Calculated properties

Ba2FeSbO6 in Cmmm
functional: r2SCAN+U
volume: 13.4 Å³ per atom

Th3P4-type trizirconium tetranitride, compare: structure
functional: DFT-LDA
volume in LDA: 10.54 Å³ per atom
formation energy in LDA: -1.906 eV per atom
expt.: volume = 10.94 Å³/atom (diffraction)

Mn2RhIr in I4/mmm
functional: GGA-PBE
theoretical band gap: 0.00 eV

Hg2TlSbTe4 in R-3m
functional: r2SCAN+rVV10
bulk modulus: 38 GPa

LiCuTe in P63mc
functional: r2SCAN+rVV10
density: 5.92 g/cm³
cohesive energy: 3.34 eV/atom

lithium zinc tungsten oxide Li2Zn2W3O12 in P1
functional: r2SCAN meta-GGA
density: 5.38 g/cm³
energy above competing phases: 92 meV/atom
cohesive energy: 5.53 eV/atom

Pb2RbClF4 in P4mm
functional: HSEsol
net moment: 0.00 μB per atom

Tl2Cu2PdO4 in I4/mmm
functional: r2SCAN+rVV10
largest atomic moment: 0.46 μB
magnetisation: 0.00 T
size of the spin polarisation at Fermi level: 0.0 %
lead of parallel spins over the best other order: -53 meV per magnetic atom

lanthanum tin sulfide La2SnS5 in Pbam
functional: GGA-PBE
density: 5.05 g/cm³
energy above competing phases: -12 meV/atom
cohesive energy: 4.91 eV/atom
states at Fermi level: 0.02 per eV per atom

MnCa2SbO6 in P-1
functional: r2SCAN meta-GGA
largest atomic moment: 3.26 μB
magnetisation: 0.00 T
lead of parallel spins over the best other order: -6 meV per magnetic atom

rubidium potassium cobalt oxide RbKCoO3 in Aem2
functional: r2SCAN+U
net moment: 0.00 μB per atom

molybdenum diarsenide in C2/m
functional: r2SCAN meta-GGA
energy of formation: -0.27 eV per atom